G-phase Zr6Ni16Si7, elements: metals by r2SCAN → formation energy of the most stable exchange antisite pair 1.35 eV
MgAu2HfO4 (C2/c) by r2SCAN → modulus of rigidity (G) 43 GPa, Young's modulus 116 GPa
LaBiOSe2 (P4/nmm) by HSE06 → theoretical band-gap energy 1.03 eV
Ag2HgGeTe4 (I-4) by HSE06 → theoretical band-gap energy 0.55 eV
BiSc3(BO3)4 (R-3) by r2SCAN → volume 10.7 Å3/atom
SrMnO3 (Pnma) by r2SCAN → enthalpy of formation -2.60 eV atom⁻¹
ZnTa15Si6N24 (P-62m) by r2SCAN → volume 11.0 Å3/atom
Ta4ReN3 (Amm2) by r2SCAN → ρ 16.18 g cm⁻³, E_coh 7.70 eV atom⁻¹, DOS at the Fermi level 0.131 per eV per atom
Y3Si (Pnma) by r2SCAN → enthalpy of formation -0.50 eV atom⁻¹
MnFe4Te4 (C2) by r2SCAN → magnetic moment 0.00 μB per atom
Nb3Cu2Ag2 (Fmmm) by r2SCAN → enthalpy of formation 0.07 eV atom⁻¹
NaAl3Si2F18 (P-3m1) by HSE06 → theoretical band-gap energy 9.14 eV
CsCo6Ge8 (P6/mmm) by r2SCAN → magnetic moment 0.00 μB per atom
Ba2PdHfO6 (Fm-3m) by r2SCAN+rVV10 → volume 13.5 Å3/atom
CuSc3O6 (R-3) by r2SCAN → ρ 4.32 g cm⁻³, ΔE vs. competing phases 40 meV per atom, E_coh 6.31 eV atom⁻¹
NbRhSi (Pnma) by revTPSS → volume 14.5 Å3/atom [observed: volume = 14.48 Å³/atom (diffraction)]